Calculated properties

## BeLi2GeO4 in I-4, #82
HSE results
calculated direct band gap: 6.56 eV

## Bi2TeI in R-3m
r²SCAN+rVV10 results
formation energy: -0.29 eV/atom

## MgMnNiGa in F-43m
GGA-PBE results
cell volume per atom: 14.2 Å³ per atom

## Pb2BaF6 in Pnma, #62
PBE0 results
calculated energy band gap: 6.45 eV

## IrKCl2F4 in C2/c, #15
a test of r²SCAN's magnetic order (no splitting calculated) results
mean altermagnetic spin-splitting energy calculated with the HSE06 hybrid functional: 0.000 eV

## GaRhNbLi in F-43m, #216
r²SCAN results
cell volume per atom: 14.2 Å³ per atom

## Tc2MoCs2As3 in Amm2, #38
r²SCAN+rVV10 results
cell volume per atom: 27.0 Å³ per atom

## LuHoS3 in R3c, #161
r²SCAN+rVV10 results
remark: 4f moments left out
magnetization M: 0.00 Bohr magnetons per atom

## Cu3LaSe3 in R-3, #148
r²SCANh results
calculated energy band gap: 1.88 eV

## CdBa2O2S in P63mc, #186
HSE results
calculated direct band gap: 3.41 eV

## TlCuTa2S4 in P3m1
r²SCAN+rVV10 results
crystal density: 8.54 g/cc
signed distance to the hull of all other phases (positive above): 31 meV atom⁻¹
cohesion energy: 5.41 eV/atom
DOS(EF): 0.23 per eV per atom

## AuCs3Ge4 in Pmmn, #59
r²SCAN+rVV10 results
formation energy: -0.34 eV/atom

## Na2(N3)F in C2/c
HSE results
calculated direct band gap: 5.85 eV

## Cu3Au-type Pt3Hf
GGA-PBE results
cell volume per atom: 16.4 Å³ per atom
experiment: Pt3Hf (P63/mmc): volume = 15.83 Å³/atom (diffraction)

## ordered Sn0.25Ge0.5Si0.25 in I-42d, #122
r²SCAN results
calculated energy band gap: 0.67 eV

## sodium perrhenate in I-4, #82
optB86b-vdW results
formation energy: -1.85 eV/atom
experiment: NaReO4 (I41/a): formation enthalpy = -1057.1 kJ/mol (298 K)

## Ni4DyB in P6/mmm, #191
GGA-PBE results
cell volume per atom: 12.4 Å³ per atom

## Pd3Hf2 in P4/mmm, #123
r²SCAN results
crystal density: 12.45 g/cc
signed distance to the hull of all other phases (positive above): 97 meV atom⁻¹
cohesion energy: 5.68 eV/atom
DOS(EF): 0.51 per eV per atom

## GdMgPt in P-62m
r²SCAN results
shear modulus of elasticity: 27 GPa
elastic modulus: 74 GPa

## BaAg2Se2 in I4/mmm, #139
r²SCAN results
crystal density: 6.77 g/cc
signed distance to the hull of all other phases (positive above): 18 meV atom⁻¹
cohesion energy: 3.60 eV/atom

## Ta4La3N3 in P4/nmm, #129
r²SCAN results
crystal density: 10.56 g/cc
cohesion energy: 6.63 eV/atom
DOS(EF): 0.60 per eV per atom

## Pb2Pt in Fm-3m, #225
r²SCAN results
K0: 80 GPa

## In3KS4 in R-3m, #166
r²SCAN+rVV10 results
magnetization M: 0.00 Bohr magnetons per atom

## CuAlSnSe4 in P222
r²SCAN results
r2SCAN high-frequency relative permittivity: 8.57